DFT results

When Cd5S4Se (#8) (uniaxial strain ε = +3% along [010]) is calculated with r²SCAN, the volume is 26 Å³ per atom.
When AgTbTe2 (#113) is calculated with HSEsol, the volume is 29 Å³ per atom.
We ran rMS-RPBEl on Ba2AlNbO6 (Fm-3m) (+2.4% uniaxial strain along [111]) and found that its volume is 13 Å³ per atom.
When InKC2O6 (#148) (+1.6% isotropic strain within the (0001) plane) is calculated with HISS, the volume is 13 Å³ per atom.
When TaW5 (Cmmm) (-3.6% uniaxial strain along [001]) is calculated with r²SCAN, the volume is 16 Å³ per atom.
When wurtzite MgSe (+1.2% isotropic strain within the (11-20) plane) is calculated with GGA-PBEsol, the volume is 26 Å³ per atom.
We ran N12 on NiCrSe2 (#162) (remark: not the ground state) and found that its volume is 15 Å³ per atom.
We ran HISS on NiPtGeSi (#26) and found that its volume is 14 Å³ per atom.
When V2Mn (I4/mmm) is calculated with r²SCAN, the volume is 12 Å³ per atom.
We ran SevenNet-l3i5 (machine-learned potential) on Cd4SSe2Te (#65) and found that its volume is 24 Å³ per atom.
We ran MS2 on KNaMgTe2 (I-4m2) and found that its volume is 34 Å³ per atom.
When Ag4Al (Cmmm) is calculated with HSE, the volume is 19 Å³ per atom.
Measurements on In2Si2O7 (C2/m) find a volume of 11.89 Å³/atom (300 K, diffraction). When In2Si2O7 (C2/m) is calculated with PBEsol+D3, the volume is 12 Å³ per atom.
When AlY3N4 (#160) is calculated with r2SCAN+D3(BJ), the volume is 16 Å³ per atom.
We ran MACE-MPA-0 (machine-learned potential) on W3Ti2 (#166) (+3% isotropic strain within the (0001) plane) and found that its volume is 17 Å³ per atom.
We ran SevenNet-0 (machine-learned potential) on V3NbO10 (#1) and found that its volume is 20 Å³ per atom.
In experiments on unstrained Al2O3 (R-3c), the volume is 8.49 Å³/atom (diffraction). When Al2O3 (#160) (+1.5% isotropic strain within the (0001) plane) is calculated with r²SCAN, the volume is 9 Å³ per atom.
When Sn3CoY2 (#8) is calculated with N12, the volume is 22 Å³ per atom.
When Zn4MgSSe4 (#119) (uniaxial strain ε = +1% along [001]) is calculated with LDA, the volume is 22 Å³ per atom.
When FeGa2Si (P63/mmc) (-3.6% biaxial strain in the (0001) plane) is calculated with r²SCAN, the volume is 13 Å³ per atom.
We ran PET-OMAD-S (machine-learned potential) on Al2NP (#8) (uniaxial strain ε = -1% along [100]) and found that its volume is 15 Å³ per atom.
When CdAuNiSr (#160) (+3% isotropic strain within the (11-20) plane) is calculated with LDA, the volume is 23 Å³ per atom.
We ran PET-OMat-S (machine-learned potential) on Cu5S2SeTe2 (#160) and found that its volume is 21 Å³ per atom.
When ScRbPH (#186) is calculated with mBEEF, the volume is 27 Å³ per atom.